formula; space group; system; functional; remark; result; measured
CsTcCl6; R-3m, #166; -; r²SCAN; -; mean atomic volume 30 Å³/atom; -
CdLaAu2Zn2; P-3m1, #164; -; mBEEF; -; calculated E_gap 0.0 eV; -
C2HgN2; I-42d; -; MN12-SX; -; calculated E_gap 6.4 eV; -
PtS2; R-3m; at 8 GPa; DFT-LDA; -; calculated Eg (direct) 0.683 eV; -
In2Al2PAs3; Cmmm; -; rMS-RPBEl; -; formation energy from the elements -0.1 eV per atom; -
BaPb2Hf3O9; Cmmm, #65; -; MACE-MPA-0 (machine-learned potential); without LO-TO splitting; maximum zone-center phonon frequency (no LO-TO splitting) 759 1/cm; -
Zr2VCo2Cu; P2_1/m, #11; -; TM; -; calculated E_gap 0.0 eV; -
Ga3Al3P4As2; P3m1, #156; -; r²SCAN; -; mean atomic volume 21 Å³/atom; -
USb2; P4/nmm; +1.5% uniaxial strain along [100]; DFT-LDA; -; "R at 589 nm 54.45 %; refractive index at 589 nm 3.681; imaginary part of the refractive index at 589 nm 3.226; refractive index at 193 nm 1.322; imaginary part of the refractive index at 193 nm 2.769"; -
ordered Cs1.5K0.5AgP; Pm, #6; -; GGA-PBEsol; doubtful; "average ε∞ 7.121; static refractive index n(0) averaged over directions 2.668"; -
Dy2IrRu3Si4; C222, #21; -; PBEsol+DMFT; -; "largest lasting magnetic moment of any d shell in the paramagnetic regime 0.067 μ_B; largest instantaneous d-shell magnetic moment 1.419 μ_B; m*/m_band 1.056"; -
ordered W0.5Mo0.5O3; R3m, #160; (0001) plane strained biaxially by -1.5%; HSE06+BSE; -; "Eb^exc of the direct-exciton ground state 0.550 eV; real part of the complex refractive index at 589 nm with excitonic effects 2.436"; -
Hf3Co2Ni2Si5; Pmm2, #25; -; GGA-PBEsol; -; density of states within about 0.4 eV of the Fermi energy 0.590 states/eV per atom; -
beta-B2O3; Cmc21; -; GGA-PBEsol; -; formation energy from the elements -2.5 eV per atom; B2O3 (amorphous, vitreous): formation enthalpy = -1252.2 kJ/mol, or -2.5956 eV/atom (298 K)
TiVPd10; C2/m, #12; -; r²SCAN; -; mean atomic volume 15 Å³/atom; -
Pb2ZnSnS4; R-3m, #166; -; optB86b-vdW; doubtful: it includes the strain energy of another functional's geometry; formation energy from the elements -0.6 eV per atom; -
MnGaSbS; R3m, #160; -; PBEsol+SOC; not the ground state; "density of states within about 0.2 eV of the Fermi energy 0.157 states/eV per atom; largest atomic spin magnetic moment 4.313 μ_B; maximum absolute site-resolved orbital moment m_orb 0.002 μ_B"; -
scandium monobismuthide (ScBi); P2_13, #198; -; PET-OMAD-S (machine-learned potential); -; bulk modulus K 67 GPa; -
C10H6P4O4; Fmmm, #69; -; r²SCAN+D3(BJ); -; calculated Eg (direct) 0.373 eV; -
ZrMo3Se2Te6; P3m1; -; vdW-DF-cx; -; calculated E_gap 0.0 eV; -
LaNiSnGe2; I4mm, #107; -; SevenNet-l3i5 (machine-learned potential); -; mean atomic volume 21 Å³/atom; -
PuSbTe; P4/nmm, #129; -; HSE03; -; calculated E_gap 0.0 eV; -
Sr3BiO6; R-3, #148; -; GGA-PBEsol; -; mean atomic volume 16 Å³/atom; -
MoPt2; Immm; -2% biaxial strain in the (010) plane; SevenNet-l3i5 (machine-learned potential); -; mean atomic volume 15 Å³/atom; unstrained MoPt2 (Immm): volume = 15.06 Å³/atom (diffraction)